Calculated properties

MnV$_{4}$ (space group I4/m, #87) by DFT (PBEsol) → stiffness matrix element C33 361.9 GPa, stiffness matrix element C44 44.37 GPa, ν (Hill average) 0.373, polycrystalline longitudinal sound velocity 6.564 km s⁻¹, polycrystalline transverse sound velocity 2.953 km s⁻¹, Debye characteristic temperature from elastic data 429.8 K
AgCaAsS$_{4}$ (space group C2, #5) by DFT (PBEsol) → average volume per atom 25.2 Å^3/atom
Ta$_{2}$Se$_{3}$ (space group P2$_{1}$/m, #11), -1.5% biaxial strain in the (001) plane by r2SCAN meta-GGA → a 6.512 Å, b 3.374 Å, cell length c 9.341 Å, density ρ 9.976 g/cm^3, average distance from each atom to its closest neighbor 2.570 Å, smallest first-neighbour distance of selenium 2.508 Å; vs experimental value: Ta2Se3 (P21/m): a = 6.495, b = 3.408, c = 9.206 Å (cell quoted from ICSD 42982, on the paper's own axes); unstrained Ta2Se3 (Mo2S3 type, P21/m): density 10.04 g/cm³ (X-ray density, X-ray diffraction)
Co$_{7}$Mo$_{3}$W$_{2}$Nb (space group R3m, #160), -1.2% biaxial strain in the (0001) plane by DFT (PBEsol) → average volume per atom 12.3 Å^3/atom
W$_{3}$Ta$_{2}$Nb$_{3}$ (space group Immm, #71) by HSE06 hybrid DFT → average volume per atom 17.0 Å^3/atom
SrLa2SnO6 (space group R-3) by RS-DDH → calculated E$_{gap}$ 5.94 eV
CuNi$_{3}$Co$_{4}$ (space group P2/m, #10), +1% uniaxial strain along [010] by DFT (PBEsol) → DOS within ~0.2 eV of E$_{F}$ 1.080 states/eV per atom, near-E$_{F}$ spin polarization -70.37 %, maximum atom-resolved spin moment 1.687 μ_B, E$_{strained}$ − E$_{unstrained}$ 1.049 meV atom⁻¹, tension-positive uniaxial stress 3.005 GPa
NiAs-type magnesium monosulfide by r2SCAN meta-GGA → average volume per atom 17.7 Å^3/atom; vs experimental value: MgS (Fm-3m): volume 17.61 Å³/atom (diffraction)
LaNiRhSn2 (space group P4/nmm) by PET-OMat-S (machine-learned potential) → average volume per atom 21.2 Å^3/atom
Ga$_{2}$PtCe (space group Cmcm, #63) by PET-OMat-S (machine-learned potential) → Hill-averaged shear modulus G$_{H}$ 49.86 GPa, VRH Young's modulus 127.4 GPa, ν (Hill average) 0.277, polycrystalline longitudinal sound velocity 3.984 km s⁻¹, polycrystalline transverse sound velocity 2.212 km s⁻¹, Debye characteristic temperature from elastic data 273.3 K
AlB3NP3 (space group Pm) by r2SCAN meta-GGA → average distance from the Al site to the atoms in its nearest-neighbour shell 1.862 Å
Mg3Cd2Zn3O8 (space group Cm), at 3 GPa by DFT (PBEsol) (remark: doubtful) → directionally averaged hole effective mass (harmonic mean) 0.799 m₀